Simulation summary

[r²SCAN+D3(BJ)] NbW3S4Se4 (P-6m2), -2% biaxial strain in the (0001) plane: lattice parameter a = 3.202 angstrom, unit-cell parameter c = 25.49 angstrom, D_calc = 7.986 g/cm3, mean nearest-neighbor separation = 2.461 angstrom, minimum first-shell distance around Nb = 2.549 angstrom, first-shell Nb bond distance (max.) = 2.549 angstrom
[r²SCAN] O12Pd2SeSr2Te (C2, No. 5): m_e* = 2.41 m0
[PET-OMAD-S (machine-learned potential)] zirconium cadmium antimonide ZrCd2Sb (I-4m2, No. 119): C44 = 41.74 GPa, isotropic Poisson ratio (VRH) = 0.301, aggregate compressional wave velocity V_P = 4.036 km/s, transverse elastic wave velocity in the polycrystal = 2.153 km/s, Debye temperature from elastic wave velocities = 258.4 K
[r²SCAN] AsBr5Sr4 (C2/m, No. 12): ⟨d⟩ from the As site to its 6 NNs = 3.082 angstrom
[GGA-PBEsol] MgS4Te2Zn5 (R3, No. 146): m_e* = 0.18 m0
[LAK] ZrNi2In5 (I4/mmm): mean density of states in a window of roughly ±0.2 eV centred on E_F = 0.360 states/eV per atom
[PBEsol+D3(BJ)] rubidium magnesium bismuth chloride RbMgBiCl6 (P312, No. 149), at a pressure of 1.5 GPa (remark: doubtful: it relaxed to a cell whose proportions differ from the given one's by over 8%): calculated band gap = 3.74 eV
[mBEEF] AgCNS (C2/c), +3% uniaxial strain along [100], other dimensions held: calculated band gap = 2.87 eV [lab value: AgCNS (C2/c): band gap = 3.4 eV (powder, nanostructure, diffuse reflectance)]
[r²SCAN] Nb-Zn compound Nb4Zn3 (P6/mmm, No. 191) (remark: doubtful): mean density of states in a window of roughly ±0.2 eV centred on E_F = 0.551 states/eV per atom
[GGA-PBEsol] gadolinium tungsten oxide Gd2WO6 (I-42m, No. 121): formation energy per atom = -2.99 eV per atom [lab value: Gd2WO6 (C2/c): formation enthalpy = -2824 kJ/mol]
[PET-OMat-S (machine-learned potential)] Sr-Ga compound Sr3Ga (P4/mmm, No. 123): formation energy per atom = -0.18 eV per atom
[r²SCAN] Au-Ag compound Au8Ag (I4/mmm, No. 139), +1% strain applied along the [110] axis: D_calc = 17.50 g/cm3
[MACE-MPA-0 (machine-learned potential)] Ni-Al compound Ni3Al4 (R-3m, No. 166) (remark: without LO-TO splitting): highest-frequency Γ mode without LO–TO splitting = 300 cm^-1
[GGA-PBEsol] niobium tungsten rhenium selenide Nb2WReSe8 (Pmm2, No. 25): magnetic moment = 0.00 Bohr magnetons per atom
[HSE] BaCaHf2O6 (Fm-3m), on the lattice of BaSrHf2O6: calculated minimum direct band gap = 5.224 eV
[rev-vdW-DF2] Mo2SSe3 (Pmn21): cell volume per atom = 19.9 Å^3/atom
[vdW-DF-cx] Mo3Se2Te6Zr (P3m1, No. 156) (remark: doubtful: it includes the strain energy of another functional's geometry): formation energy per atom = -0.43 eV per atom
[HSE06+BSE] orthorhombic perovskite magnesium metatitanate: n(589 nm) with excitonic effects = 2.482 [lab value: MgTiO3 (geikielite (hexagonal), R-3): refractive index = 2.19 (mean index)]
[r²SCAN] aluminum indium antimonide AlIn2Sb3 (Imm2, No. 44), +1% strain applied along the [100] axis: lattice parameter a = 6.038 angstrom, b = 35.48 angstrom, unit-cell parameter c = 6.066 angstrom, D_calc = 6.357 g/cm3, mean nearest-neighbor separation = 2.921 angstrom, minimum first-shell distance around Al = 2.806 angstrom
[HSE12s] HfPtS3Te (P3m1, No. 156): calculated minimum direct band gap = 1.561 eV, median optical transition energy = 3.674 eV
[rMS-RPBEl] Nb-Ir-Co compound NbIr2Co (Ama2, No. 40) (remark: doubtful: it includes the strain energy of another functional's geometry): formation energy per atom = -0.48 eV per atom
[r²SCAN] cobalt platinum palladium silicide CoPtPd2Si5 (P3m1, No. 156), +1.5% strain applied along the [0001] axis: mean lateral strain ε_lat = -0.568 %
[GGA-PBEsol] IO6PtRb (P312, No. 149): C33 = 51.89 GPa, C44 = 13.94 GPa, isotropic Poisson ratio (VRH) = 0.305, aggregate compressional wave velocity V_P = 4.017 km/s, transverse elastic wave velocity in the polycrystal = 2.127 km/s, Debye temperature from elastic wave velocities = 277.9 K
[LDA] beryllium manganese telluride BeMnTe2 (I-42d, No. 122): hole effective mass m_h* harmonically averaged over directions = 0.875 m0, maximum atom-resolved spin moment = 3.734 μ_B
[HISS] Ti4InC2O (P-6m2): lowest optical phonon frequency at Γ (imaginary shown as negative) = 88.50 cm^-1
[HSE06+BSE] BiO6SbSr2 (R-3, No. 148), lattice fixed to that of Ca2BiSbO6: median optical transition energy = 7.156 eV
[LDA] zinc rhodium silicide ZnRhSi2 (P4/nmm, No. 129), +4.5% [010] uniaxial strain, lateral dimensions fixed: mean density of states in a window of roughly ±0.2 eV centred on E_F = 0.306 states/eV per atom, strain-induced change in total energy = 16.58 meV per atom, σ_uniaxial (tensile > 0) = 7.920 GPa
[LAK] potassium lithium tin iodide KLiSn4I10 (I422, No. 97) (remark: doubtful: it includes the strain energy of another functional's geometry): formation energy per atom = -0.86 eV per atom
[GGA-PBEsol] As2Ir2O7 (Fd-3m, No. 227): formation energy per atom = -0.91 eV per atom
[HSE] In6N2P3Sb (Pm, No. 6): calculated band gap = 0.00 eV
[HSEsol] Fe-Co-Pd-Ni compound Fe3CoPd2Ni6 (P4mm, No. 99), (110) plane strained biaxially by +0.5%: mean density of states in a window of roughly ±0.4 eV centred on E_F = 0.275 states/eV per atom, spin polarization around the Fermi energy = -23.64 %, maximum atom-resolved spin moment = 3.566 μ_B
[r²SCAN] Zr-Ni compound ZrNi8 (I4/mmm, No. 139), nonmagnetic calculation: lattice parameter a = 7.595 angstrom, unit-cell parameter c = 3.587 angstrom, D_calc = 9.002 g/cm3, mean nearest-neighbor separation = 2.437 angstrom